DFT results

Task: estimate the rVV10 result for a neutral Te vacancy ($\mathrm{V_{Te}}$) (site 4 of 4) in tetragonal Pb$_8$Se$_3$Te$_5$ (P-4m2, No. 115) (simulation box of 32 atoms).
Answer: calculated energy gap between occupied and unoccupied states 0.000 eV

Task: estimate the HSE06 result for Mg replacing Li ($\mathrm{Mg_{Li}}$) in rhombohedral LiRuO$_3$ (R-3c, No. 167) (substituted fraction x = 1/8) (remark: doubtful: a missing or small moment may come from starting with too little spin, or none).
Answer: DOS within ~0.4 eV of E$_F$ 0.389 states/eV per atom

Q: What does SevenNet-l3i5 (machine-learned potential) give for Ta3Ru2Al (P4/mmm)?
A: The compression modulus is 194 GPa.

Q: What does HSE06 give for the (010) surface of Ge2Sb2SeTe4 (Cm) (11.8 Å film)?
A: The calculated E$_g$ (direct) is 1.208 eV.
When Ge2Sb2SeTe4 (alloy, R-3m) is measured, the band gap is 0.59 eV (film, FTIR reflectance and ellipsometry).